DFT results

Li₂MgTl (Fm3̄m, #225) by rev-vdW-DF2 → atomic volume 19.2 A^3/atom; vs lab value: volume 19.68 Å³/atom (diffraction)
PrMn₃FeB (P6/mmm, #191) by DFT (PBE) → atomic volume 13.8 A^3/atom
Li₃Ag (Fm3̄m, #225) by DFT (PBEsol) → atomic volume 16.4 A^3/atom
TiSnS₂Se₂ (P2/m, #10), biaxial ε∥ = -2%, (100) plane by PBE+D3(BJ) → atomic volume 21.6 A^3/atom
CaFeAlO₄ (Ccc2, #37) by PBE+U → atomic volume 15.1 A^3/atom
TeMoSe₆ (P4/mmm, #123) by DFT (PBE) → atomic volume 36.0 A^3/atom
Ga2NP (P3m1) by RPBE → atomic volume 16.9 A^3/atom
In₆Se₇ (P2₁/m, #11), ε_[100] = +2%, uniaxial by DFT (PBEsol) → atomic volume 25.5 A^3/atom; vs lab value: unstrained In6Se7 (P21): volume 25.55 Å³/atom (diffraction)